Simulation summary

Calculations on tetragonal MoRh2Al (P4/mmm, #123) with HSE06 hybrid DFT yield a ΔE_f of -0.77 eV/atom.

Calculations on Sn2SSeTe2 (C2) with DFT (PBEsol) yield a frequency of the lowest Γ-point optical mode (negative values denote imaginary frequencies) of 53.80 cm^-1.

With MACE-MPA-0+D3(BJ) (machine-learned potential), we obtain for MgCd2Zn2O5 (Imm2) a VRH shear modulus G of 26.56 GPa, an isotropic Young's modulus in the Voigt–Reuss–Hill (VRH) scheme of 73.92 GPa, a Voigt-Reuss-Hill Poisson ratio ν_VRH of 0.392, a longitudinal wave speed c_L in a polycrystal of 5.176 km/s, a polycrystalline transverse sound velocity of 2.184 km/s and a θ_D^el of 307.1 K.

Calculations on SrLaAg2Ga2 (P-3m1) with DFT (PBEsol) yield a V/N of 24.0 Å³/atom.

With r2SCAN meta-GGA, we obtain for Ca2AuSn (P4/mmm) a ρ × λ parallel to the c axis of 40.77 10⁻¹⁶ Ω m².

Calculations on Rh2In3 (P-3m1) with DFT (PBEsol) yield an in-plane ρλ product of 9.191 10⁻¹⁶ Ω m², a ρ × λ parallel to the c axis of 12.17 10⁻¹⁶ Ω m², a Voigt-Reuss-Hill Poisson ratio ν_VRH of 0.339, a longitudinal wave speed c_L in a polycrystal of 4.494 km/s, a polycrystalline transverse sound velocity of 2.220 km/s and a θ_D^el of 278.7 K.

With MACE-MPA-0 (machine-learned potential), we obtain for rhombohedral LiMgZn3Al (R3m, #160) a V/N of 16.6 Å³/atom.

Calculations on Zr3TaV4Ge4 (I4mm) with HSE06 hybrid DFT yield an electronic DOS in a window of about ±0.4 eV centered on the Fermi energy of 0.323 states/eV per atom, a VRH shear modulus G of 87.17 GPa, an isotropic Young's modulus in the Voigt–Reuss–Hill (VRH) scheme of 224.2 GPa, an elastic tensor component C11 of 389.0 GPa, an elastic tensor component C12 of 36.79 GPa and an elastic tensor component C13 of 94.16 GPa.

With DFT-LDA, we obtain for In2AlBi3 (Cm) (on the lattice of In2AlSb3) an electronic DOS in a window of about ±0.2 eV centered on the Fermi energy of 0.395 states/eV per atom.

With HSE06 hybrid DFT, we obtain for MgAg2SnS4 (P-42m) a theoretical minimum direct band gap of 1.631 eV.

Calculations on Heusler ZrAu2In (Fm-3m, #225) with vdW-DF2 yield an electronic DOS in a window of about ±0.2 eV centered on the Fermi energy of 0.473 states/eV per atom.

Calculations on monoclinic TeSe3O12 (P2, #3) with DFT (PBEsol) (remark: doubtful) yield a mean clamped-ion dielectric constant of 5.053 and a long-wavelength index of refraction (isotropic average) of 2.248.

Calculations on ScNbCo4 (F-43m) with rMS-RPBEl yield a V/N of 12.7 Å³/atom.

With PET-OMAD-S (machine-learned potential), we obtain for β-TiCu3 (-2% uniaxial strain along [010]) a frequency of the lowest Γ-point optical mode (negative values denote imaginary frequencies) of 110.3 cm^-1.

Calculations on tetragonal AgZnPO4 (silver zinc phosphate) (I-4, #82) (+0.8% biaxial strain in the (001) plane) with DFT (PBEsol) yield a static dielectric constant κ of 7.2.

Calculations on MgZnO2 (C2/m) (-1% uniaxial strain along [010]) with DFT-LDA yield a V/N of 9.2 Å³/atom.

Calculations on TaNbRh4Al6 (I4/mmm) with HSE06 hybrid DFT yield a V/N of 14.2 Å³/atom.

Calculations on tetragonal Ti2Rh (I4/mmm, #139) (-2.4% biaxial strain in the (001) plane) with r2SCAN meta-GGA yield a frequency of the lowest Γ-point optical mode (negative values denote imaginary frequencies) of 181.1 cm^-1.

Calculations on cubic Sn3C5 (P-43m, #215) with MS0 yield a V/N of 12.9 Å³/atom.

Calculations on LiAuAs2 (C2/m) with HSE06 hybrid DFT yield a theoretical bandgap energy of 0.60 eV.

Calculations on tetragonal ScRhPt2 (P4/mmm, #123) with DFT (PBEsol) yield a θ_D^el of 376.1 K.

With DFT (PBEsol), we obtain for SrLa2Se2F4 (I4/mmm) a V/N of 18.6 Å³/atom.

Calculations on tetragonal CsAgH3 (I4/mmm, #139) with BEEF-vdW (remark: without LO-TO splitting) yield a highest Γ-point phonon frequency of 1700 cm^-1.

With r2SCAN meta-GGA, we obtain for hexagonal MgPtP (P-6m2, #187) (on the lattice of MgNiP) an in-plane ρλ product of 8.305 10⁻¹⁶ Ω m² and a ρ × λ parallel to the c axis of 17.46 10⁻¹⁶ Ω m².

Calculations on rhombohedral BeHg3TeS3 (R3m, #160) (-0.8% uniaxial strain along [1-100]) with DFT-LDA yield a strain energy of 0.294 meV per atom and an axial stress under uniaxial loading (tensile positive) of -0.414 GPa.

Calculations on cubic CrCo3 (Pm-3m, #221) with PBEsol+DMFT yield a largest long-lived d-shell local moment in the paramagnetic state of 1.351 μ_B, a largest instantaneous d-shell magnetic moment of 2.544 μ_B and a mass enhancement m*/m of 2.138.

With DD-RSH-CAM, we obtain for trigonal NaLi2YP2 (P-3m1, #164) a theoretical bandgap energy of 1.15 eV.

With DFT-LDA, we obtain for orthorhombic WVC2 (Amm2, #38) an electronic DOS in a window of about ±0.2 eV centered on the Fermi energy of 0.730 states/eV per atom.

Calculations on rhombohedral Cd7S2Te5 (R3m, #160) with DFT-LDA yield a ΔE_f of -0.42 eV/atom.

Calculations on fcc gold (+3% uniaxial strain along [001]) with r2SCAN meta-GGA yield a V/N of 17.6 Å³/atom. Measurements on unstrained Au (Fm-3m) find a volume of 16.96 Å³/atom (diffraction).

With DFT (PBEsol), we obtain for cubic ScRhZn4 (F-43m, #216) (+1.2% uniaxial strain along [001]) a strain energy of 1.344 meV per atom and an axial stress under uniaxial loading (tensile positive) of 2.530 GPa.

Calculations on rhombohedral Mg2Ga3AlO8 (R3m, #160) (-0.75% biaxial strain in the (0001) plane) with PET-OMAD-S (machine-learned potential) yield a strain energy of 1.362 meV per atom and a mean biaxial stress (tension positive) of -2.851 GPa.